Calculated properties

Q: What does MACE-MPA-0 (machine-learned potential) give for Ba2FeMoSe6 (space group I4/m, tetragonal) (pressure: 6 GPa)?
A: The volume per atom is 23.4 A^3/atom.

Task: estimate the PBEsol result for elemental tantalum (space group Im-3m, cubic).
Answer: volume per atom 17.7 A^3/atom
When it is measured, the volume is 18.06 Å³/atom (diffraction).

Q: What does MACE-MPA-0 (machine-learned potential) give for CuBiO2 (space group P4mm, tetragonal) (pressure: 4 GPa)?
A: The volume per atom is 14.0 A^3/atom.

Task: estimate the r2SCAN result for ordered Si0.125Ge0.875 (space group P-43m, cubic).
Answer: volume per atom 22.5 A^3/atom

Q: What does PET-OMat-S (machine-learned potential) give for ReSb4 (space group P-1, triclinic) (biaxial ε_∥ = -0.5%, (100) plane)?
A: The volume per atom is 26.9 A^3/atom.

Q: What does PBEsol give for CoPd3Ni2 (space group Amm2, orthorhombic) (biaxial ε_∥ = +2%, (001) plane)?
A: The volume per atom is 13.0 A^3/atom.

Q: What does MACE-MPA-0 (machine-learned potential) give for CsCl-type PdCu?
A: The volume per atom is 13.8 A^3/atom.
In experiments on it, the volume is 13.34 Å³/atom (diffraction).

Q: What does PET-OMat-S (machine-learned potential) give for TiW (space group Cmmm)?
A: The volume per atom is 16.2 A^3/atom.